Mn-Ru-Sn compound MnRu$_3$Sn$_6$ (No. 116) by GGA-PBE → unit cell dimension a 6.268 Å, cell parameter along the c axis 9.948 Å
C$_4$GeSi$_5$ (No. 160) by rev-vdW-DF2 (remark: doubtful) → near-Fermi-level density of states (DOS, window half-width ≈ 0.2 eV) 0.194 states/eV per atom
In$_4$SSe$_3$ (No. 160), -0.8% equibiaxial strain in (0001) by PBE+D3(BJ) → lattice strain Δd/d$_0$ of the (0001) planes 0.700 %
sodium niobium sulfide (Na$_2$Nb$_3$S$_6$) (No. 155), uniaxially strained by +1% along [0001] by GGA-PBEsol (remark: doubtful) → near-Fermi-level density of states (DOS, window half-width ≈ 0.4 eV) 0.300 states/eV per atom
tantalum carbide (TaC) (No. 160) by GGA-PBE → near-Fermi-level density of states (DOS, window half-width ≈ 0.2 eV) 0.344 states/eV per atom, mean Fermi velocity ⟨v$_F$⟩ 3.207 10⁵ m/s
trigonal Se (No. 154), -2.25% [11$\bar{2}$0] uniaxial strain, lateral dimensions fixed by HSE06@PBE → theoretical lowest direct band-gap energy E$_{dir}$ 1.623 eV [lab value: unstrained Se (P3221): smallest direct gap = 1.95 eV (at an unstated temperature)]
barium hafnium phosphide (BaHfP$_2$) (No. 166), under 1.5 GPa by LDA → volume 22.7 A^3/atom
lithium tantalum niobium oxide (Li$_2$TaNbO$_6$) (No. 146), sheared by +1.12% between the [11$\bar{2}$0] and [0001] axes by GGA-PBEsol → strain energy 0.311 meV atom⁻¹, shear component of the stress tensor 0.878 GPa
BSe$_4$V (No. 65), under 15 GPa by GGA-PBEsol → unit cell dimension a 7.513 Å, cell parameter along the b axis 8.098 Å, cell parameter along the c axis 3.135 Å, ρ$_{calc}$ 6.576 g/cm^3, ⟨d$_{NN}$⟩ 2.210 Å, average of the 3 shortest interatomic distances from the Se site 2.262 Å
zinc tin chloride (ZnSnCl$_6$), atomically thin sheet, same cell size and shape as ZnGeCl$_6$ by GGA-PBEsol → CBM depth below vacuum 4.64 eV
O$_4$SiSn (No. 9), sheared by +5.4% between the [010] and [001] axes by MACE-MPA-0 (machine-learned potential) → strain energy 2.988 meV atom⁻¹, shear component of the stress tensor 0.944 GPa
MnP-type AsFe by r²SCAN (remark: doubtful: it includes the strain energy of another functional's geometry) → formation enthalpy -0.10 eV/atom [lab value: formation enthalpy = -43.51 kJ/mol (westerveldite, 298.15 K)]
hafnium zirconium titanium silicide (HfZr$_2$TiSi$_4$) (No. 6), +2% equibiaxial strain in (001) by WC → theoretical band-gap energy 0.00 eV
InGaPAs (R3m), +1% biaxial strain in the (0001) plane, other dimensions held by HSE → theoretical band-gap energy 0.64 eV
iridium palladium silicide (IrPd$_3$Si$_4$) (No. 6) by GGA-PBE → ρ$_{calc}$ 8.687 g/cm^3, ⟨d$_{NN}$⟩ 2.431 Å, unit cell dimension a 5.585 Å, cell parameter along the b axis 3.476 Å, cell parameter along the c axis 6.143 Å, angle β between the conventional lattice vectors a and c 90.29 °
Al$_2$As$_2$InP (No. 119), under 0.5 GPa by GGA-PBEsol (remark: without LO-TO splitting) → highest-frequency Γ mode without LO–TO splitting 399 1/cm
RuS$_4$Si (No. 65) by GGA-PBEsol → near-Fermi-level density of states (DOS, window half-width ≈ 0.2 eV) 0.410 states/eV per atom
η-Cu$_2$In (No. 194), under 5 GPa by r²SCAN → unit cell dimension a 4.363 Å, cell parameter along the c axis 5.221 Å, ρ$_{calc}$ 9.335 g/cm^3, ⟨d$_{NN}$⟩ 2.549 Å, smallest first-neighbour distance of indium 2.519 Å, distance from In to its farthest first-shell neighbor 2.837 Å [lab value: Cu2In (NiAs type, P63/mmc) at ambient pressure: a = 4.29 Å (room-temperature phase)]
tantalum nitride (TaN) (No. 189), uniaxially strained by -1.6% along [0001] by GGA-PBEsol → near-Fermi-level density of states (DOS, window half-width ≈ 0.2 eV) 0.094 states/eV per atom, strain energy 6.065 meV atom⁻¹, σ$_{uniaxial}$ (tensile > 0) -10.69 GPa
GeO$_4$Si (No. 173), uniaxially strained by -1.5% along [0001] by GGA-PBEsol → volume 16.5 A^3/atom
L12 AuCu$_3$, uniaxially strained by +1% along [001] by AM05 → volume 12.8 A^3/atom [lab value: unstrained AuCu3 (Pm-3m): volume = 13.08 Å³/atom (diffraction)]
B1 HLi, uniaxially strained by +1% along [111] by HSE06@PBE → theoretical band-gap energy 3.99 eV
HfS$_5$SeSn$_2$, atomically thin sheet, in-plane strain: -1.5%, biaxial by GGA-PBEsol (remark: doubtful) → CBM depth below vacuum 5.54 eV
O$_6$SiSnZn$_2$ (No. 146) by MACE-MPA-0 (machine-learned potential) → c$_{11}$ 287.9 GPa, c$_{12}$ 123.8 GPa, c$_{13}$ 51.77 GPa, c$_{33}$ 187.1 GPa, c$_{44}$ 4.69 GPa